AM05 predicts that MgAl2S4 [Fd-3m] (+1% biaxial strain in the (001) plane) has a computed bandgap energy of 2.4 eV. In the lab, unstrained MgAl2S4 (Pnma) shows a band gap of 4.33 eV (single crystal, 13 K, optical absorption).

GGA-PBEsol gives HgCs₂Te₂ [No. 55] (on the lattice of Cs2HgSe2) a computed bandgap energy of 1.7 eV.

r²SCAN predicts that AuB₃O₆ [No. 5] has a computed bandgap energy of 0.0 eV.

r²SCANh gives ZrTi3O8 [C2/m] (at 6 GPa) a computed bandgap energy of 3.3 eV.

r²SCAN gives TiV2NbSi8 [Pmm2] (+1% biaxial strain in the (001) plane) a computed bandgap energy of 0.0 eV.

HSE06@PBE predicts that Mg3CdHgSSe4 [Pm] (+2.4% biaxial strain in the (001) plane) has a computed bandgap energy of 1.5 eV.

GGA-PBEsol predicts that Ag₃Ca₃PSb₂ [No. 174] (on the lattice of Ca3Ag3PAs2) has a computed bandgap energy of 0.0 eV.

MS2 gives HfC [P63/mmc] a computed bandgap energy of 0.0 eV.

r²SCAN0 gives disodium metasilicate [No. 36] a computed bandgap energy of 6.9 eV.

HSE06@PBE predicts that 19H-carborundum [No. 156] has a computed bandgap energy of 2.9 eV. When SiC (phase not stated) is measured, the band gap is 2.86 eV (indirect).

SCAN predicts that BiAuK₂I₆ [No. 225] has a computed bandgap energy of 0.0 eV.

GGA-PBE gives GaNi₂As [No. 31] (-1% uniaxial strain along [010]) a computed bandgap energy of 0.0 eV.

GW (G0W0@PBE) gives cubic perovskite rubidium trifluorozincate [No. 221] a computed bandgap energy of 7.2 eV.

RPBE predicts that copper antimony disulphide [No. 62] has a computed bandgap energy of 0.8 eV. In the lab, CuSbS2 (Pnma) shows a band gap of 1.5 eV (direct, p-type).

WC predicts that magnesium dititanate [No. 59] has a computed bandgap energy of 3.1 eV. Measurements on MgTi2O5 (Cmcm) find a band gap of 3.6 eV (298 K).

GGA-PBEsol gives TiMo2C3 [P-6m2] (+3% biaxial strain in the (0001) plane) a computed bandgap energy of 0.0 eV.